Computed values

Compound	Space group	System	Theory	Remark	Result	measured
CdI2-type CoBr₂	-	-	rev-vdW-DF2	-	net magnetization 1.0 μ_B/atom	-
In5GaSb6	C2/m	-	PBEsol+D3	doubtful	near-Fermi-level density of states (DOS, window half-width ≈ 0.4 eV) 0.546 states/eV per atom	-
InScZnO₄	R3m	at 12 GPa	DFT (LDA)	-	hole eff. mass (directional harmonic avg.) 1.815 m₀	-
CuPt-ordered InGaAs2	R3m	-1.2% biaxial strain in the (0001) plane	DFT-PBEsol	-	unit cell dimension a 4.105 angstrom; c-axis lattice parameter 20.56 angstrom; density 5.551 g cm⁻³; mean nearest-neighbor separation 2.489 angstrom; shortest center-to-vertex distance in the Ga coordination polyhedron 2.444 angstrom; distance from Ga to its farthest first-shell neighbor 2.494 angstrom	-
Ti₂W₅	Fmmm	-	PET-OMAD-S (machine-learned potential)	-	frequency of the lowest Γ-point optical mode (negative values denote imaginary frequencies) 36.76 cm⁻¹	-
KPd2As2	P4/mmm	-	PET-OMat-S (machine-learned potential)	-	frequency of the lowest Γ-point optical mode (negative values denote imaginary frequencies) 92.63 cm⁻¹	-
CdB₂HfO₆	R3̄	+2.4% biaxial strain in the (0001) plane	MACE-MPA-0 (machine-learned potential)	-	V/N 11 Å³/atom	-
SiGe	Pmm2	-	DFT-r2SCAN	-	speed of sound (shear waves, polycrystal) 4.005 km s⁻¹; Debye characteristic temperature from elastic data 474.7 K	-
BaNi₂P₂O₈	R3̄	+1.5% biaxial strain in the (10-10) plane, other dimensions held	SevenNet-0 (machine-learned potential)	-	strain-induced change in total energy 2.478 meV atom⁻¹; avg. in-plane stress (+ = tension) 2.053 GPa	-
SiTeO4	Cmmm	-	DFT-PBEsol	-	V/N 11 Å³/atom	-
Pt2Si	P-62m	-4.5% biaxial strain in the (0001) plane, other dimensions held	r2SCAN+SOC	-	near-Fermi-level density of states (DOS, window half-width ≈ 0.2 eV) 0.190 states/eV per atom; strain-induced change in total energy 110.0 meV atom⁻¹; avg. in-plane stress (+ = tension) -30.51 GPa	-
PbSi₂C₂Sn	P3m1	-3.6% uniaxial strain along [0001]	rSCAN	-	calculated energy gap 0.0 eV	-
Al₄N₂PAs	I4̄2m	-	DFT-r2SCAN	-	density 3.309 g cm⁻³; mean nearest-neighbor separation 2.075 angstrom; unit cell dimension a 4.964 angstrom; c-axis lattice parameter 9.852 angstrom; mean Al-site bond distance (CN = 4) 2.157 angstrom	-
Ag2Ni3Sn2	C2/m	-3.6% biaxial strain in the (001) plane, other dimensions held	MACE-MPA-0 (machine-learned potential)	-	strain-induced change in total energy 25.42 meV atom⁻¹; avg. in-plane stress (+ = tension) -7.101 GPa	-
Au₄AsF	P4̄3m	-	DFT-PBEsol	-	density 10.40 g cm⁻³; mean nearest-neighbor separation 2.215 angstrom; unit cell dimension a 5.203 angstrom; mean As-site bond distance (CN = 4) 2.310 angstrom	-
NaSi	C2/c	+2.4% biaxial strain in the (001) plane	DFT-PBEsol	-	electron band mass 0.28 m₀	-
MgCd2	C2/m	-1% biaxial strain in the (001) plane	DFT-PBEsol	-	distance from Cd to its farthest first-shell neighbor 3.124 angstrom; (001) out-of-plane strain 0.830 %	-
InAlO₃	Cm	-2.25% uniaxial strain along [001]	DFT-PBE	-	unit cell dimension a 12.33 angstrom; unit-cell parameter b 3.132 angstrom; c-axis lattice parameter 6.324 angstrom; density 5.377 g cm⁻³; mean nearest-neighbor separation 1.915 angstrom; shortest center-to-vertex distance in the Al coordination polyhedron 1.821 angstrom	-
Sn₂GeSiO₈	Pm	+1.5% biaxial strain in the (001) plane, other dimensions held	HSE06@PBE	-	calculated minimum direct energy gap 2.563 eV	-
SnGeS₂	Pmn2₁	-	rVV10	-	V/N 24 Å³/atom	-
NiCu₄	C2/m	-1.5% biaxial strain in the (001) plane	WC	-	V/N 11 Å³/atom	-
tetragonal LaC₂	I4/mmm	+1.6% uniaxial strain along [001]	WC	-	calculated energy gap 0.0 eV	unstrained LaC2 (I4/mmm): band gap = 0 eV (a metal, no gap)
HgCd₃S₃Te	Cm	on the lattice of HgZn3S3Te	HSEsol	doubtful: a control may not isolate what it is meant to, or may not be quite as described	calculated energy gap 0.9 eV	-
MoReS₄	Cm	-	DFT-PBEsol	-	near-Fermi-level density of states (DOS, window half-width ≈ 0.2 eV) 0.454 states/eV per atom	-
Na₂ZnSiO₄	Pc	+1.2% biaxial strain in the (001) plane	HSE06@PBE	-	calculated minimum direct energy gap 5.242 eV	-
cristobalite-type AlPO4	I-4	-	DFT-HSE06	-	calculated energy gap 7.4 eV	AlPO4 (phase not stated): optical gap = 8.1 eV
PtSi	P6₃/mmc	-	SCAN	-	near-Fermi-level density of states (DOS, window half-width ≈ 0.2 eV) 0.318 states/eV per atom; mean carrier speed at the Fermi energy 9.752 10⁵ m/s	-
Bi3SbSe6	-	sheet	DFT-PBE	doubtful	electron affinity (EA) 5.3 eV	-
Pb3SnC2	P-3m1	-	PET-OMat-S (machine-learned potential)	doubtful: it relaxed to a cell whose proportions differ from the given one's by over 8%	GH 4.05 GPa; Young's modulus (Voigt–Reuss–Hill average) 11.70 GPa; VRH Poisson's ratio 0.445; longitudinal acoustic velocity (polycrystalline average) 2.204 km s⁻¹; speed of sound (shear waves, polycrystal) 0.696 km s⁻¹; Debye characteristic temperature from elastic data 80.38 K	-
Au₂GaAlS₄	I4̄	-	HSE06@PBE	-	calculated energy gap 1.2 eV	-
Pb2CGe	P-4m2	-	MS2	-	calculated energy gap 0.0 eV	-
Nb₂Se₂STe	-	atomically thin sheet	rSCAN	-	calculated energy gap 0.0 eV	-